We ran r²SCAN+rVV10 on YGa3Br6 [R3] and found that its energy of formation is -1.12 eV per atom.
We ran r2SCAN meta-GGA on RaBaO2 [No. 166] and found that its energy of formation is -2.64 eV per atom.
When CsAgCu2S2 [No. 12] is calculated with r²SCAN+rVV10, the energy of formation is -0.56 eV per atom.
We ran r2SCAN meta-GGA on ZrReP [P-62m] and found that its energy of formation is -0.95 eV per atom.
When TiV2Fe5Ge2 [No. 166] is calculated with r2SCAN meta-GGA, the energy of formation is -0.18 eV per atom.
We ran r2SCAN meta-GGA on BaAg2GeS4 [No. 121] and found that its energy of formation is -0.93 eV per atom.
We ran r2SCAN meta-GGA on LiAc2Ru [No. 225] and found that its energy of formation is -0.01 eV per atom.
We ran r2SCAN meta-GGA on Mn4Al5Sn [P4/nmm] and found that its energy of formation is -0.21 eV per atom.
When BaBe3O4H2 [No. 40] is calculated with r2SCAN meta-GGA, the energy of formation is -2.31 eV per atom.
We ran r²SCAN+rVV10 on HfNH [No. 166] and found that its energy of formation is -1.30 eV per atom.
When LuSnSbO6 [No. 14] is calculated with r2SCAN meta-GGA, the energy of formation is -2.31 eV per atom.
We ran r²SCAN+rVV10 on NaPaO3 [No. 148] and found that its energy of formation is -3.25 eV per atom.
We ran r2SCAN meta-GGA on LiAcRh4 [P-6m2] and found that its energy of formation is -0.36 eV per atom.
We ran r2SCAN meta-GGA on fluorite-type platinum dialuminide [No. 225] and found that its energy of formation is -0.97 eV per atom. In the lab, it shows a formation enthalpy of -252 kJ/mol (quoted from the de Boer and Pretorius compilations).
We ran r2SCAN meta-GGA on La2Pt2InPbGe2 [No. 71] and found that its energy of formation is -0.89 eV per atom.
We ran r²SCAN+rVV10 on CsCl-type LiMg and found that its energy of formation is -0.05 eV per atom.
When Ra5Cl2F8 [P3m1] is calculated with r2SCAN meta-GGA, the energy of formation is -3.81 eV per atom.
When ZrIr4PtAl2 [No. 123] is calculated with r2SCAN meta-GGA, the energy of formation is -0.92 eV per atom.
When LiSrVS4 [No. 82] is calculated with r²SCAN+rVV10, the energy of formation is -1.46 eV per atom.
When HfVAs [No. 139] is calculated with r2SCAN meta-GGA, the energy of formation is -0.87 eV per atom.
We ran r2SCAN meta-GGA on V3B2 [P4/mbm] and found that its energy of formation is -0.80 eV per atom. In experiments on it, the formation enthalpy is -303.76 kJ/mol (298 K).
When Ni3OsP2 [No. 115] is calculated with r2SCAN meta-GGA, the energy of formation is -0.45 eV per atom.
When ZrTi2Ge [No. 63] is calculated with r2SCAN meta-GGA, the energy of formation is -0.62 eV per atom.
When ZrTe (zirconium monotelluride) [No. 187] is calculated with DFT (PBE), the energy of formation is -0.91 eV per atom.
When Tb2Ni2Cd [No. 127] is calculated with r2SCAN meta-GGA, the energy of formation is -0.42 eV per atom.
When SnICl [No. 129] is calculated with r²SCAN+rVV10, the energy of formation is -0.84 eV per atom.
When AcNiSi2 [No. 63] is calculated with r2SCAN meta-GGA, the energy of formation is -0.70 eV per atom.
We ran r2SCAN meta-GGA on Ta2Co [No. 140] and found that its energy of formation is -0.18 eV per atom.
We ran r2SCAN meta-GGA on CsAgSc2S4 [No. 160] and found that its energy of formation is -1.69 eV per atom.
When Hf4CS [No. 187] is calculated with r2SCAN meta-GGA, the energy of formation is -0.96 eV per atom.
We ran r2SCAN meta-GGA on hexagonal vanadium diboride and found that its energy of formation is -0.77 eV per atom. When it is measured, the formation enthalpy is -48.7 kcal/mol (298 K).
We ran r²SCAN+rVV10 on TlSbTe2 [R-3m] and found that its energy of formation is -0.24 eV per atom.